Q: What does PET-OMAD-S (machine-learned potential) give for CaLaSe2 (P4/mmm)?
A: The c44 is 15.27 GPa, the Poisson's ratio (Voigt–Reuss–Hill average) is 0.290, the polycrystalline P-wave velocity is 4.281 km s⁻¹, the polycrystalline transverse sound velocity is 2.327 km s⁻¹ and the elastic Debye temperature θ_D is 259.6 K.

Q: What does PBEsol give for Sr2NBr (R-3m)?
A: The bulk modulus B is 50 GPa.

Q: What does HSE06 give for BaAu2In (R-3m)?
A: The calculated band-gap energy is 0.00 eV.

Q: What does LDA give for MnCo2In (Fm-3m)?
A: The magnetic moment is 1.04 μB per atom.

Q: What does EAM (force field) give for L21 Co2FeAl (ε_biax = -3% in the (001) plane, all other strains zero)?
A: The frequency of the lowest Γ-point optical mode (negative values denote imaginary frequencies) is 220.0 cm^-1.

Task: estimate the PBEsol result for LaZr3N4 (Pm-3m) (remark: without LO-TO splitting).
Answer: top zone-centre optical mode 567 cm^-1

Task: estimate the rVV10 result for ordered LaSe0.5S0.5At (Cm).
Answer: average volume per atom 38.0 Å³/atom

Q: What does PBEsol give for HfV5 (P-3m1) (keeping the NbV5 lattice) (remark: doubtful)?
A: The intrinsic resistivity at 300 K is 82.9 micro-ohm cm.

Q: What does r2SCAN give for TaPt2 (Immm)?
A: The DOS near E_F (about ±0.2 eV) is 0.493 states/eV per atom, the average electron speed at the Fermi level is 6.416 10⁵ m/s, the Drude ħω_p (rms average over x, y and z) is 6.186 eV, the bulk resistivity × MFP, directional mean is 9.212 10⁻¹⁶ Ω m² and the relative energy vs. the I4/mmm polymorph is 13.96 meV per atom.

Q: What does HISS give for Cu2CdSnTeS3 (Cm)?
A: The directional harmonic mean hole mass ⟨1/m_h*⟩⁻¹ is 0.395 m₀ and the formation energy referenced to the I-42m phases of Cu2CdSnTe4 and Cu2CdSnS4 is 30.20 meV per atom.

Task: estimate the PBEsol result for ordered Mg0.75Zn0.25Se (Amm2) (+2% isotropic strain within the (010) plane) (remark: without LO-TO splitting).
Answer: top zone-centre optical mode 300 cm^-1

Q: What does rVV10 give for N2O (dinitrogen oxide) (Pnma) (4 GPa)?
A: The frequency of the lowest Γ-point optical mode (negative values denote imaginary frequencies) is 39.81 cm^-1.

Task: estimate the PET-OMat-S (machine-learned potential) result for Hf2Ti2Al3 (P6/mmm).
Answer: bulk modulus B 110 GPa

Q: What does LAK give for L12 Fe3Ga (Pm-3m) (-1% isotropic strain within the (001) plane)?
A: The magnetic moment is 1.98 μB per atom.

Task: estimate the HSEsol result for Hf2ZnC (P63/mmc).
Answer: calculated band-gap energy 0.00 eV

Task: estimate the HISS result for YNbO4 (yttrium orthoniobate) (P2/c) (-1.2% uniaxial strain parallel to [100]).
Answer: average volume per atom 12.0 Å³/atom
As measured, unstrained YNbO4 (C2/c) has a volume of 12.36 Å³/atom (diffraction).

Q: What does rVV10 give for SnMgSe2 (P63mc)?
A: The frequency of the lowest Γ-point optical mode (negative values denote imaginary frequencies) is 20.32 cm^-1.

Task: estimate the DD-RSH-CAM result for NaCl (common salt) (+2.4% isotropic strain within the (110) plane).
Answer: calculated smallest valence-to-conduction band gap at the same k-point 8.559 eV
When unstrained NaCl (Fm-3m) is measured, the band gap is 8.5 eV.

Q: What does SevenNet-0 (machine-learned potential) give for NaYIn2Cl6 (R3)?
A: The E_form is -1.72 eV atom⁻¹.

Q: What does DD-PBE0 give for rhombohedral ScCuO2?
A: The calculated band-gap energy is 3.63 eV.
As measured, it has an optical gap of 3.88 eV (3-layer polytype, powder, UV-vis absorption spectra).

Task: estimate the r2SCAN result for ordered In0.375Ga0.625As (R3m).
Answer: E_form -0.40 eV atom⁻¹

Q: What does PBEsol give for CdSnSeO6 (P312) (remark: doubtful)?
A: The static dielectric constant is 12.5.

Task: estimate the LDA result for Cd2PCl2 (C2/m).
Answer: electron band mass 0.32 m₀

Q: What does PBEsol give for BaAu5 (P6/mmm)?
A: The E_form is -0.44 eV atom⁻¹.

Task: estimate the rVV10 result for ordered In0.25Ga0.75Se0.875S0.125 (P3m1) (remark: doubtful: the gap is so narrow that the bands may be inverted).
Answer: directional harmonic mean hole mass ⟨1/m_h*⟩⁻¹ 0.091 m₀

Task: estimate the PBEsol result for GaAl3As2Sb2 (P3m1).
Answer: E_form -0.21 eV atom⁻¹

Task: estimate the revPBE0 result for Ga2AlNP2 (I-4m2).
Answer: calculated smallest valence-to-conduction band gap at the same k-point 2.250 eV

Task: estimate the PBEsol result for LaAg3Al2 (P6/mmm).
Answer: phonon resistivity ρ_ph perpendicular to c at T = 300 K 43.87 micro-ohm cm, phonon-limited resistivity along the c axis at 300 K 28.88 micro-ohm cm, total EPC strength λ 0.598 and mean free path of electrons at 300 K 4.432 nm

Q: What does r2SCAN give for NaLi3B2F10 (C2/m) (-0.5% biaxial strain in the (001) plane)?
A: The energy difference ΔE with respect to the unstrained lattice is 0.147 meV per atom and the average in-plane stress (σ_xx + σ_yy)/2 (tensile > 0) is -0.452 GPa.

Task: estimate the MACE-MPA-0 (machine-learned potential) result for LaIrGa5 (P4/mmm).
Answer: G_Hill 54.04 GPa, polycrystalline Young's modulus (Hill) 133.4 GPa, c11 173.4 GPa, c12 29.18 GPa, c13 52.40 GPa and c33 138.7 GPa

Task: estimate the HSE06 result for MgCd2Se3 (Cmc21).
Answer: calculated band-gap energy 2.31 eV

Q: What does r2SCAN give for SrHfCu4Al2 (P-6m2)?
A: The E_form is -0.24 eV atom⁻¹.